Calculations on Ba3C [Cmme] with GGA-PBEsol yield a density of electronic states g(E) within roughly 0.2 eV on either side of the Fermi level of 1.245 states/eV per atom.

Calculations on the strontium copper oxide SrCu₂O₂ [I4₁/amd, tetragonal] ((100)-plane biaxial strain: +3%, cell clamped out of plane) with MACE-MPA-0+D3(BJ) (machine-learned potential) yield an energy difference ΔE with respect to the unstrained lattice of 16.68 meV per atom and a ⟨σ∥⟩ (tension positive) of 5.523 GPa.

Calculations on BaNb5O8 [P4/m] (+1.5% biaxial strain in the (001) plane, other dimensions held) with r²SCAN yield a density of electronic states g(E) within roughly 0.4 eV on either side of the Fermi level of 0.170 states/eV per atom, an energy difference ΔE with respect to the unstrained lattice of 7.542 meV per atom and a ⟨σ∥⟩ (tension positive) of 5.881 GPa.

With HSE06, we obtain for Fe2MnPd [Fm-3m] (at 5 GPa) a theoretical band gap of 0.00 eV.

With HSE03, we obtain for Nb2GaAl3 [R-3m] a lowest ω_opt(Γ) (< 0 if imaginary) of 91.72 cm^-1.

Calculations on YAlO3 [Pnma] with LAK yield a harmonic mean of the directional hole effective masses of 1.081 m_0.

With SOGGA, we obtain for intermetallic Pd₂Bi [Cmc2₁, orthorhombic] a density of electronic states g(E) within roughly 0.4 eV on either side of the Fermi level of 0.353 states/eV per atom.

With LDA, we obtain for intermetallic AgCu₃ [C2/m, monoclinic] a density of electronic states g(E) within roughly 0.2 eV on either side of the Fermi level of 0.296 states/eV per atom and an average Fermi velocity of 10.14 10⁵ m/s.

In the lab, unstrained Rb2FeF5 (Pnma) shows an ordered moment of 3.4 μB (for Fe, extrapolated to low temperature, non-collinear, neutron diffraction). With LDA+U, we obtain for the rubidium iron fluoride Rb₂FeF₅ [P4/mmm, tetragonal] (+1.5% strain applied along the [001] axis) a maximum local spin moment of 4.290 μ_B.

Measurements on I2 O1 Th1 (phase not stated) find a formation enthalpy of -228.2 kcal/mol, or -2.474 eV/atom (298 K). With MS0, we obtain for I2 O1 Th1 [R3m, rhombohedral] (remark: doubtful: it includes the strain energy of another functional's geometry) an enthalpy of formation of -2.40 eV per atom.

Calculations on As2 Ga3 In2 Sb3 [R3m, rhombohedral] (+1.6% (0001) biaxial strain) with GGA-PBEsol yield an energy difference ΔE with respect to the unstrained lattice of 4.626 meV per atom and a ⟨σ∥⟩ (tension positive) of 1.644 GPa.

Calculations on Mg2 Pb5 Se2 Te5 [R3m, rhombohedral] (+1.5% (0001) biaxial strain) with HSE06 yield a volume per atom of 31.0 Å³/atom.

When NbS (P63/mmc) at ambient pressure is measured, the volume is 15.42 Å³/atom (diffraction). With HSE06, we obtain for NiAs-type NbS (under 2.5 GPa) a volume per atom of 15.1 Å³/atom.

With PET-OMAD-S (machine-learned potential), we obtain for the rubidium potassium lithium antimonide Rb₃K₂LiSb₂ [R-3m, rhombohedral] a bulk elastic modulus of 13 GPa.

In the lab, Ga0.6In0.4As (alloy, F-43m) shows a band gap of 0.9 eV (polycrystal, direct, n-type, extrapolated to 0 K, optical absorption). With HSE12s, we obtain for the indium gallium arsenide In₂Ga₃As₅ [Cm, monoclinic] a theoretical band gap of 0.93 eV.

Calculations on the yttrium manganese copper phosphide YMnCuP₂ [I-4m2, tetragonal] with GGA-PBEsol (remark: not the ground state) yield a net spin moment of 0.34 μB per atom.

With MGGAC, we obtain for Hf2TiTe6 [C2/m] a density of electronic states g(E) within roughly 0.2 eV on either side of the Fermi level of 0.249 states/eV per atom.

Calculations on the titanium hafnium tin sulfide TiHfSn₂S₈ [P2/m, monoclinic] with LDA yield a density of electronic states g(E) within roughly 0.4 eV on either side of the Fermi level of 0.227 states/eV per atom.

Calculations on CsZnCoH6 [P312] with r²SCAN yield an enthalpy of formation of -0.16 eV per atom.

Calculations on intermetallic Mg₄In₃Cd [P4/mmm, tetragonal] with MS1 yield a density of electronic states g(E) within roughly 0.2 eV on either side of the Fermi level of 0.356 states/eV per atom.

Experiment gives Bi2Se3 (R-3m) a formation enthalpy of -139.95 kJ/mol. With rev-vdW-DF2, we obtain for the bismuth selenide Bi₂Se₃ [P-3m1, trigonal] an enthalpy of formation of -0.38 eV per atom.

Experimentally, C8H6N2O2S4 (P-1) has a = 4.733, b = 5.627, c = 10.879 Å (single crystal, 298 K, single-crystal X-ray diffraction, on the paper's own axes). With HSE06+D3, we obtain for C₈H₆N₂O₂S₄ [P-1, triclinic] (under 4 GPa) (remark: doubtful: two programs disagree under rVV10) a unit-cell edge length b of 5.390 Å.

Calculations on the indium gallium aluminum arsenide In₂GaAl₂As₅ [I-4m2, tetragonal] with PET-OMAD-S (machine-learned potential) (remark: without LO-TO splitting) yield a maximum zone-center phonon frequency (no LO-TO splitting) of 363 cm^-1.

Calculations on C1 Mo1 V1 [P3m1, trigonal] with MGGAC yield a density of electronic states g(E) within roughly 0.2 eV on either side of the Fermi level of 0.517 states/eV per atom.